DFT results

With r2SCAN-L, we obtain for KRhSe2 (R-3m) (on the lattice of RbRhSe2) a theoretical bandgap energy of 0.9 eV.
With r2SCANh, we obtain for 6H-zinc sulfide (P63mc, #186) (at 4.5 GPa) a theoretical bandgap energy of 3.7 eV. Experimentally, ZnS (6H, P63mc) at ambient pressure has a band gap of 3.84 eV.
Calculations on Al3B2P4Sb (R3m, #160) (same cell size and shape as Al3B2As4Sb) with N12 yield a theoretical bandgap energy of 0.0 eV.
With CAM-B3LYP, we obtain for MgSr2BaSi2O8 (P-3m1, #164) a theoretical bandgap energy of 9.9 eV.
With HSE06+D3(BJ), we obtain for Hf2SnSe5Te (Cm) a theoretical bandgap energy of 0.4 eV.
With HSE06, we obtain for AgCu3Ge2S4Te2 (P1, #1) a theoretical bandgap energy of 1.1 eV.
With HSE06, we obtain for layered lithium niobite (-2% strain applied along the [11-20] axis) a theoretical bandgap energy of 2.3 eV.
Calculations on hcp Ag (P63/mmc) (+2.25% shear strain between [0001] and [11-20]) with HSE12s yield a theoretical bandgap energy of 0.0 eV. When unstrained Ag (Fm-3m) is measured, the band gap is 0 eV (a metal, no gap).
With evGW0@r2SCAN, we obtain for Bi2Mg2RbK (P4mm, #99) a theoretical bandgap energy of 1.2 eV.
Calculations on ZnSn2CdO4 (Pm, #6) with DSH yield a theoretical bandgap energy of 1.6 eV.
With HSE12, we obtain for Al4N3P (I-42m, #121) a theoretical bandgap energy of 2.2 eV.
With HSE06, we obtain for Ag2Pd2AuSn (P1) a theoretical bandgap energy of 0.0 eV.
With r2SCAN, we obtain for Zn4STe3 (Cm) a theoretical bandgap energy of 1.3 eV.
With DD-r2SCANH, we obtain for CaCN2 (C2/m) a theoretical bandgap energy of 6.0 eV.
Calculations on AlIn3O6 (P-6m2, #187) (+1.6% strain applied along the [11-20] axis) with HSE06 yield a theoretical bandgap energy of 2.7 eV.
Calculations on Be2CaPAs (I4mm, #107) (same cell size and shape as SrBe2PAs) with HSE06 yield a theoretical bandgap energy of 1.4 eV.
Calculations on Ni2In3 (P-3m1) (-1.6% uniaxial strain along [11-20]) with r2SCAN yield a theoretical bandgap energy of 0.0 eV.
With r2SCAN+SOC, we obtain for BiSb3SeTe5 (Cm) a theoretical bandgap energy of 0.2 eV.
With HSE06, we obtain for CuRu2Sc3 (Cmmm, #65) a theoretical bandgap energy of 0.0 eV.
With MS0, we obtain for TiZr2NbN2 (Amm2, #38) a theoretical bandgap energy of 0.0 eV.
Calculations on ZnSnSe2 (Cm, #8) with r2SCAN yield a theoretical bandgap energy of 1.1 eV.
With DD-RSH-CAM, we obtain for AgLi2NaI4 (I-42m, #121) a theoretical bandgap energy of 5.6 eV.
Calculations on Sn2GaTi6 (P-62m, #189) with HSE06 yield a theoretical bandgap energy of 0.0 eV.
Calculations on MoSi3C4 (P3m1) with r2SCAN yield a theoretical bandgap energy of 0.0 eV.